{"formula": "CdGa₄Bi₄S", "sg": "Cm, #8", "xc": "DFT (PBEsol)", "a-axis lattice constant [angstrom]": 7.669, "unit-cell edge length b [angstrom]": 4.429, "length of lattice vector c [angstrom]": 18.05}
{"formula": "pyrophyllite dehydroxylate (Al₂Si₄O₁₁)", "xc": "rVV10", "mean atomic volume [Å3/atom]": 13.2, "expt.": "volume 13.02 Å³/atom (diffraction)"}
{"formula": "LaPt", "sg": "Fm-3m", "case": "(110) surface, 4.2 Å film", "xc": "sX-LDA", "near-Fermi-level density of states (DOS, window half-width ≈ 0.2 eV) [states/eV per atom]": 0.790}
{"formula": "Ag10FeCu5", "sg": "P4mm", "case": "middle pair", "xc": "PBEsol+DMFT", "maximum long-time d-shell magnetic moment in the paramagnetic phase [μB]": 2.532, "maximum short-time (τ = 0) d-shell moment [μB]": 2.680}
{"formula": "SnGe13C2", "sg": "Cm", "case": "As substituting for Ge (site 1 of 13), 1 in 39", "xc": "DFT-LDA", "near-Fermi-level density of states (DOS, window half-width ≈ 0.4 eV) [states/eV per atom]": 0.195}
{"formula": "Zr2MoCu", "case": "(110) film, about 7 Å thick, with Au for the outermost Cu", "xc": "r2SCAN meta-GGA", "near-Fermi-level density of states (DOS, window half-width ≈ 0.2 eV) [states/eV per atom]": 0.960}
{"formula": "Zr₃Pt₃ZnGa₂", "sg": "Amm2, #38", "xc": "r2SCAN meta-GGA", "formation energy from the elements [eV/atom]": -1.03}
{"formula": "TiRh8", "sg": "I4/mmm", "case": "(110) surface, 22.8 Å film", "xc": "r2SCAN+SOC", "work function [eV]": 4.82}
{"formula": "Rb₂CoI₄", "sg": "P2₁/m, #11", "case": "neutral Co interstitial, simulation box of 28 atoms", "xc": "HSE06 hybrid DFT", "calculated gap between the highest occupied and lowest unoccupied levels [eV]": 0.932, "total spin moment m_s of the cell [μB]": 13, "largest local magnetic moment (spin contribution) [μB]": 2.585}
{"formula": "Sr₂Pt₂InSn₃(0 1 0) surface", "sg": "Cm, #8", "case": "film 11.1 angstroms in thickness", "xc": "HSE06 hybrid DFT", "work function [eV]": 3.85}
{"formula": "CdSnAs₂", "sg": "P4̄m2, #115", "case": "neutral antisite As on the Sn sublattice, 32 atoms per supercell, pure elements as reference", "xc": "rSCAN", "remark": "doubtful: it includes the strain energy of another functional's geometry", "ΔE_f [eV]": 1.11}
{"formula": "TaPtSe₃Te", "sg": "Cm, #8", "case": "2D form, 1 layer thick", "xc": "HSE06+D3(BJ)", "near-Fermi-level density of states (DOS, window half-width ≈ 0.2 eV) [states/eV per atom]": 0.514}